Lattice constant a: calculated and measured

### high-temperature hexagonal CsCuCl3 (P63/mmc)
| source | value | notes |
|---|---|---|
| GGA-PBE | 7.343 Å | calculated |
| experiment | 7.212 Å | α, single crystal, 430 K, X-ray diffraction |
| experiment | 7.245 Å | α, hexagonal perovskite, 466 K |

### Cs2MnCl6 (Fm-3m)
| source | value | notes |
|---|---|---|
| HSE06 hybrid DFT | 10.45 Å | calculated |
| r2SCAN meta-GGA | 10.28 Å | calculated |
| GGA-PBEsol | 10.11 Å | calculated |
| experiment | 10.17 Å | K2PtCl6 type, X-ray powder diffraction |

### HfFe6Ge6 (P6/mmm)
| source | value | notes |
|---|---|---|
| GGA-PBE | 5.055 Å | calculated |
| GGA-PBEsol | 4.965 Å | calculated |
| experiment | 5.045 Å | X-ray diffraction |
| experiment | 5.059 Å | powder X-ray diffraction |
| experiment | 5.025 Å | diffraction |
| experiment | 5.016 Å | diffraction |

### epsilon-Co (P4132)
| source | value | notes |
|---|---|---|
| GGA-PBEsol | 5.956 Å | calculated |
| experiment | 6.097 Å | ε (β-Mn type) |

### BaMg4Ge3 (P4/mmm)
| source | value | notes |
|---|---|---|
| r2SCAN meta-GGA | 4.632 Å | calculated |
| experiment | 4.633 Å | - |

### Pb2NiWO6 (Fm-3m)
| source | value | notes |
|---|---|---|
| r2SCAN meta-GGA | 7.947 Å | calculated |
| PBE+U | 8.056 Å | calculated |
| experiment | 7.977 Å | cubic form |

### UPtSn (F-43m)
| source | value | notes |
|---|---|---|
| GGA-PBEsol | 6.568 Å | calculated |
| experiment | 6.617 Å | MgAgAs type, X-ray diffraction |
| experiment | 6.611 Å | - |

### Ca2ZnGe2O7 (P-421m)
| source | value | notes |
|---|---|---|
| r2SCAN meta-GGA | 7.972 Å | calculated |
| experiment | 7.95 Å | melilite type, high-temperature polymorph, average structure of incommensurate phase |

### CaCuSb (P63/mmc)
| source | value | notes |
|---|---|---|
| GGA-PBEsol | 4.409 Å | calculated |
| r2SCAN meta-GGA | 4.432 Å | calculated |
| experiment | 4.44 Å | single crystal, single-crystal X-ray photographs |
| experiment | 4.451 Å | diffraction |

### pyrite-type SiP2 (Pa-3)
| source | value | notes |
|---|---|---|
| GGA-PBEsol | 5.693 Å | calculated |
| r2SCAN meta-GGA | 5.724 Å | calculated |
| HSE06 hybrid DFT | 5.689 Å | calculated |
| experiment | 5.705 Å | pyrite |
| experiment | 5.691 Å | diffraction |
| experiment | 5.707 Å | 298 K, diffraction |
| experiment | 5.704 Å | cubic pyrite-type, powder X-ray diffraction |

### NaHF2 (R-3m)
| source | value | notes |
|---|---|---|
| GGA-PBE | 3.535 Å | calculated |
| GGA-PBEsol | 3.487 Å | calculated |
| r2SCAN meta-GGA | 3.426 Å | calculated |
| experiment | 3.468 Å | 298 K, X-ray powder diffraction with a tungsten internal standard |
| experiment | 3.474 Å | diffraction |

### Tl3V5O14 (P31m)
| source | value | notes |
|---|---|---|
| PBE+U | 8.82 Å | calculated |
| experiment | 8.74 Å | 296 K, diffraction |

### Sr3NiIrO6 (R-3c)
| source | value | notes |
|---|---|---|
| GGA-PBEsol | 9.472 Å | calculated |
| PBE+U | 9.673 Å | calculated |
| r2SCAN meta-GGA | 9.611 Å | calculated |
| experiment | 9.609 Å | rhombohedral K4CdCl6-type spin chain, powder, 2 K, hexagonal setting, neutron diffraction |
| experiment | 9.578 Å | K4CdCl6 type |
| experiment | 9.61 Å | rhombohedral chain structure (K4CdCl6-type), 100 K, hexagonal setting, neutron powder diffraction |
| experiment | 9.619 Å | powder X-ray diffraction |

### ThNiSn (F-43m)
| source | value | notes |
|---|---|---|
| r2SCAN meta-GGA | 6.561 Å | calculated |
| experiment | 6.544 Å | diffraction |
| experiment | 6.54 Å | diffraction |

### ZnMnO3 (R-3)
| source | value | notes |
|---|---|---|
| PBE+U | 5.047 Å | calculated |
| r2SCAN meta-GGA | 4.947 Å | calculated |
| GGA-PBEsol | 4.939 Å | calculated |
| experiment | 4.965 Å | trigonal |

### Lu4PdCd (F-43m)
| source | value | notes |
|---|---|---|
| GGA-PBEsol | 13.17 Å | calculated |
| experiment | 13.386 Å | Guinier powder X-ray diffraction |